{"compound": "orthorhombic Au₃YO₆", "space_group": "Pmmn", "method": "r²SCAN+rVV10", "volume [Å3/atom]": 14}
{"compound": "orthorhombic Zn₂MnHf", "space_group": "Pmm2", "method": "r²SCAN", "volume [Å3/atom]": 16}
{"compound": "tetragonal Au₃Mn₂Sb₃", "space_group": "P4/mmm", "method": "r²SCAN+rVV10", "volume [Å3/atom]": 21}
{"compound": "triclinic SnCrSeO₄", "space_group": "P1̄", "method": "r²SCAN+U+rVV10", "volume [Å3/atom]": 14}
{"compound": "Ca4MgFe8O17", "space_group": "C2", "method": "r²SCAN+U", "volume [Å3/atom]": 12}
{"compound": "kieserite-type FeSO₄·H₂O", "method": "r²SCAN+U", "volume [Å3/atom]": 10, "measured": "volume 10.12 Å³/atom (298 K, diffraction)"}
{"compound": "tetragonal In₃Rb", "space_group": "P4/mmm", "method": "r²SCAN", "volume [Å3/atom]": 45}
{"compound": "triclinic Sn₃LaSi₃", "space_group": "P1̄", "method": "r²SCAN", "volume [Å3/atom]": 24}
{"compound": "hexagonal Hf₃O₄", "space_group": "P6̄m2", "method": "r²SCAN", "volume [Å3/atom]": 16}
{"compound": "NiFeHfO5", "space_group": "Cmc21", "method": "r²SCAN+U", "volume [Å3/atom]": 12}
{"compound": "La2Fe4AlSi3", "space_group": "Amm2", "method": "r²SCAN", "volume [Å3/atom]": 18}
{"compound": "hexagonal Ge₂WN₄", "space_group": "P6₃/mmc", "method": "r²SCAN", "volume [Å3/atom]": 11}
{"compound": "rhombohedral Pb₂AgO₄", "space_group": "R3̄m", "method": "r²SCAN", "volume [Å3/atom]": 16}
{"compound": "ZrAu2AsP", "space_group": "P21/m", "method": "r²SCAN+rVV10", "volume [Å3/atom]": 18}
{"compound": "TiGeNbTe4", "space_group": "Pm", "method": "r²SCAN+rVV10", "volume [Å3/atom]": 26}
{"compound": "monoclinic Al₂C", "space_group": "P2₁/c", "method": "r²SCAN", "volume [Å3/atom]": 13}